Calculated properties

Li₂Bi₂O₅ (C2/m) by r2SCAN => energy of formation -1.38 eV/atom
CuGa3As2Te2 (P-4m2) by r²SCAN's bands fitted to HSE06's (with spin-orbit coupling) => band gap of the bands used, in HSE06 with spin-orbit coupling 0.80 eV
Ge₃As₂Te₃ (R3m) by HSE06 => theoretical band gap 0.23 eV
KTaO₃ (Pm3̄m) by r²SCAN, harmonic => lowest optical phonon at Γ (negative if imaginary) by r2SCAN -20 cm⁻¹, highest phonon at Γ without the LO shift by r2SCAN 531 cm⁻¹, lowest phonon among the waves that double the cell (negative if imaginary) by r2SCAN 42 cm⁻¹, most imaginary phonon (negative, or 0 if there is none) by r2SCAN -20 cm⁻¹, top of the phonon spectrum by r2SCAN 929 cm⁻¹, frequency of the octahedra's tilt by r2SCAN (negative if imaginary) 159 cm⁻¹; vs lab value: highest zone-centre phonon 543 cm⁻¹ (powder, 300 K, infrared reflectivity)
Ga2Al6P6S3 (Cmc21), (310) surface by r2SCAN => surface energy 0.73 J/m2
Zr₂Mo₂SiC₃ (P6₃/mmc) by isotropic Eliashberg theory in r²SCAN => superconducting temperature by isotropic Eliashberg theory in r2SCAN 18.7 K
NaZn₂InTe₄ (I4̄2m), wavelength: 470, thickness: 400, diameter: 20, bias: 0.8, gap: HSE06, bands: semilocal by AMSET (on r²SCAN's bands) => mobility of electrons in the photodiode 334.9 cm²/(V s), mobility of holes in the photodiode 25.9 cm²/(V s)
Mg₅In₆(010) (C2/m) by r2SCAN => surface energy 0.59 J/m2
Lu₃Se₂S₂ (C2/m) by r²SCAN+rVV10 => spin polarisation of the current, negative for the minority spin 0.00 %, root-mean-square Fermi velocity 7.11 10⁵ m/s, lowest plasma frequency of any direction 2.91 eV, resistivity times mean free path 28.7 10⁻¹⁶ Ω m², resistivity times mean free path, along the best axis 19.8 10⁻¹⁶ Ω m², resistivity times mean free path, along the worst axis 39.8 10⁻¹⁶ Ω m²
hexagonal YAlO₃ (P6₃/mmc) by r2SCAN => electronic permittivity 3.54, lowest optical vibration at Γ 116 cm⁻¹, highest vibration at Γ, with the longitudinal shift 873 cm⁻¹, lowest polar vibration 171 cm⁻¹, static birefringence 0.7; vs lab value: YAlO3 (orthorhombic distorted perovskite (Pbnm), Pnma): electronic permittivity 3.7 (single crystal, along c, 300 K, spectroscopic ellipsometry)
Mn2IrO6 (P42/mnm) by r²SCAN+U => net moment 0.56 μB/atom
CuSeS (P2₁3) by r2SCAN => width of the clear window above the lowest plasmon 0.00 eV, width of the hyperbolic range of photon energy 0.00 eV, chroma C* 22, lightness L* 55, yellowness b* -19, least plasma energy over polarisations 3.96 eV